First-principles data

Calculations on AsTa [I4_1md] (P = 8 GPa) with PET-OMAD-S (machine-learned potential) yield a volume of 16.4 Å^3/atom.
Calculations on Mg3Pt2Au [P4/mmm] with HSE06 yield a volume of 16.2 Å^3/atom.
Calculations on Si-III ((001) biaxial strain, ε = -2.4%) with r2SCAN yield a volume of 17.6 Å^3/atom. In experiments on unstrained Si (Ia-3), the volume is 18.26 Å³/atom (diffraction).
Calculations on ordered AgFeSe0.5Te1.5 [C2] with PBEsol (remark: not the ground state) yield a volume of 25.8 Å^3/atom.
Calculations on GeS [R-3m] with r2SCAN+rVV10 yield a volume of 21.2 Å^3/atom. As measured, GeS (Pnma) has a volume of 20.54 Å³/atom (diffraction).
With BEEF-vdW, we obtain for CoIrLaTi2 [Cmcm] a volume of 19.2 Å^3/atom.
With r2SCAN+SOC, we obtain for TiW2Ru5Al2 [P4/mmm] a volume of 14.1 Å^3/atom.
With PET-OMat-S (machine-learned potential), we obtain for ordered Hf0.5Ti0.5Ni3 [P-6m2] a volume of 12.3 Å^3/atom.
With r2SCAN, we obtain for CdLi2S3SeSn [Cm] a volume of 23.5 Å^3/atom.
With PBEsol, we obtain for In3Sc2Sr [P4/mmm] a volume of 24.7 Å^3/atom.
With OFR2, we obtain for Ge2SiTi3Zr3 [P-62m] a volume of 17.7 Å^3/atom.
With r2SCAN+SOC, we obtain for Cl6GeTlY [P312] a volume of 31.7 Å^3/atom.